Q: What does CHGNet 0.3.0 (machine-learned potential) give for ScAl2 (Fd-3m, cubic) (on the lattice of DyAl2)?
A: The longitudinal speed of sound in a polycrystal is 4.323 km/s, the transverse speed of sound in a polycrystal is 1.123 km/s and the elastic Debye temperature is 139.9 K.

Task: estimate the PET-MAD-S 1.6 (machine-learned potential) result for Au2Bi (Fd-3m, cubic).
Answer: longitudinal speed of sound in a polycrystal 3.000 km/s, transverse speed of sound in a polycrystal 1.089 km/s and elastic Debye temperature 132.1 K
Experimentally, it has a Debye temperature of 153 K (cubic Laves phase, single crystal, calorimetric, low-temperature heat capacity).

Q: What does PET-OMat-S (machine-learned potential) give for Heusler MnCo2Ga?
A: The longitudinal speed of sound in a polycrystal is 6.179 km/s, the transverse speed of sound in a polycrystal is 3.406 km/s and the elastic Debye temperature is 500.5 K.
In the lab, it shows a Debye temperature of 360 K (L21 full Heusler, single crystal, calorimetric, specific heat).

Q: What does PET-OMat-S (machine-learned potential) give for rock-salt CdTe (Fm-3m, cubic)?
A: The longitudinal speed of sound in a polycrystal is 3.160 km/s, the transverse speed of sound in a polycrystal is 1.716 km/s and the elastic Debye temperature is 185.8 K.
As measured, CdTe (sphalerite, F-43m) has a Debye temperature of 158 K (best fit to thermal property data). As measured, CdTe (zincblende, F-43m) has a longitudinal speed of sound of 3.4 km/s (300 K) and a transverse speed of sound of 1.7 km/s (300 K).

Q: What does MACE-MPA-0 (machine-learned potential) give for ordered Zn0.5Cd0.5Ga2O4 (F-43m, cubic)?
A: The longitudinal speed of sound in a polycrystal is 6.245 km/s, the transverse speed of sound in a polycrystal is 3.139 km/s and the elastic Debye temperature is 466.3 K.

Q: What does DFT-r2SCAN give for LiMg (P4/mmm, tetragonal)?
A: The longitudinal speed of sound in a polycrystal is 6.254 km/s, the transverse speed of sound in a polycrystal is 3.728 km/s and the elastic Debye temperature is 450.0 K.

Q: What does PBE+D3(BJ) give for GaP (F-43m, cubic) (on the lattice of InP)?
A: The longitudinal speed of sound in a polycrystal is 4.754 km/s, the transverse speed of sound in a polycrystal is 3.357 km/s and the elastic Debye temperature is 368.5 K.
When unstrained GaP (zincblende, F-43m) is measured, the Debye temperature is 456 K.

Task: estimate the PET-OMat-S (machine-learned potential) result for ScN (Fm-3m, cubic) (on the lattice of InN).
Answer: longitudinal speed of sound in a polycrystal 8.098 km/s, transverse speed of sound in a polycrystal 5.174 km/s and elastic Debye temperature 718.1 K
Measurements on unstrained ScN (Fm-3m) find a Debye temperature of 721 K.

Task: estimate the CHGNet 0.3.0 (machine-learned potential) result for CaSnO3 (Pm-3m, cubic) (on the lattice of SrSnO3).
Answer: longitudinal speed of sound in a polycrystal 6.457 km/s, transverse speed of sound in a polycrystal 3.309 km/s and elastic Debye temperature 458.7 K
When unstrained CaSnO3 (orthorhombic, Pnma) is measured, the longitudinal speed of sound is 6.97 km/s (polycrystal). When unstrained CaSnO3 (perovskite structure, Pnma) is measured, the transverse speed of sound is 3.87 km/s (polycrystal).

Q: What does PET-OMat-S (machine-learned potential) give for Ca6BiSbN2 (Fm-3m, cubic)?
A: The longitudinal speed of sound in a polycrystal is 5.281 km/s, the transverse speed of sound in a polycrystal is 3.357 km/s and the elastic Debye temperature is 383.8 K.

Q: What does MACE-MPA-0 (machine-learned potential) give for B2 LuAu?
A: The longitudinal speed of sound in a polycrystal is 3.342 km/s, the transverse speed of sound in a polycrystal is 1.785 km/s and the elastic Debye temperature is 211.8 K.

Q: What does MACE-MPA-0 (machine-learned potential) give for rock-salt LaS (Fm-3m, cubic)?
A: The longitudinal speed of sound in a polycrystal is 4.890 km/s, the transverse speed of sound in a polycrystal is 2.652 km/s and the elastic Debye temperature is 299.8 K.
In experiments on it, the Debye temperature is 276 K (calorimetric, low-temperature specific heat).